Calculated properties

Ba2PtAgN [#123]; r²SCAN; volume 25.8 Å³/atom
Ti2WNi [#225], +1.5% uniaxial strain along [001]; r²SCAN; volume 14.6 Å³/atom
Ta2NiAl3 [#166]; PBEsol; volume 14.5 Å³/atom
MoVB4 [#71]; HSE06; volume 8.1 Å³/atom
Ag2B [#194]; optPBE-vdW; volume 14.7 Å³/atom
Sn2GeSi2 [R-3m], +0.8% biaxial strain in the (0001) plane; r2SCAN+SOC; volume 26.5 Å³/atom
Ti7In [Fm-3m]; MS-B86bl; volume 17.8 Å³/atom
Ba2ScZrO6 [#225]; r²SCAN; volume 14.8 Å³/atom
ZrRhBi [#216], +2% biaxial strain in the (001) plane; r²SCAN; volume 22.4 Å³/atom
Sc3VRu4 [#123]; SevenNet-0 (machine-learned potential); volume 15.7 Å³/atom
Au3Cu5 [#65], -1.2% biaxial strain in the (001) plane; EAM (force field); volume 13.4 Å³/atom
Mo5W [P4/mmm]; PET-OMat-S (machine-learned potential); volume 15.9 Å³/atom
Ba2SrAs2 [#164], +0.75% biaxial strain in the (0001) plane; HSE06; volume 36.8 Å³/atom
palladium diarsenide [#205]; PBEsol; volume 17.9 Å³/atom; vs measured: volume = 17.81 Å³/atom (diffraction)
CsRbLi2Se2 [#99]; PBEsol; volume 27.0 Å³/atom
Ag2NiSnS4 [#42]; r²SCAN; volume 22.3 Å³/atom
Y5Si2O12 [#12]; SevenNet-0 (machine-learned potential); volume 12.5 Å³/atom
Rb3K3Hg3Te2Se [#44], at 3 GPa; SevenNet-l3i5+D3(BJ) (machine-learned potential) (remark: doubtful: it relaxed to a cell whose proportions differ from the given one's by over 8%); volume 31.4 Å³/atom
SnPtS3Te [#6]; r2SCAN+D3(BJ); volume 23.2 Å³/atom
Al4N3P [Cm]; r²SCAN; volume 12.6 Å³/atom
Al4NP2Sb [#115]; AM05; volume 19.0 Å³/atom
In3GaP3As [Amm2]; r²SCAN; volume 25.0 Å³/atom
Ge5SSeTe3 [#8], +1% biaxial strain in the (001) plane; r²SCAN; volume 26.2 Å³/atom
YHfSb [#139]; r²SCAN; volume 25.0 Å³/atom
RbLuTe2 [#194]; PBEsol; volume 34.8 Å³/atom
Pd5Ag3 [#65], +0.8% uniaxial strain along [010]; PET-OMAD-S (machine-learned potential); volume 15.3 Å³/atom
RhSn2 [#225], +1% biaxial strain in the (001) plane; r²SCAN; volume 21.5 Å³/atom; vs measured: unstrained RhSn2 (I4/mcm): volume = 19.37 Å³/atom (diffraction)
vacancy-ordered double perovskite cesium zirconium bromide; r2SCAN+rVV10; volume 35.0 Å³/atom
Ti4IrAu [#123]; HISS; volume 15.9 Å³/atom
Rb2Mg2AsSb [#99]; PBEsol; volume 30.7 Å³/atom
TaRhAgCu [#216]; WC; volume 15.0 Å³/atom
Hf2Pt2Se7Te [P3m1]; rVV10; volume 24.7 Å³/atom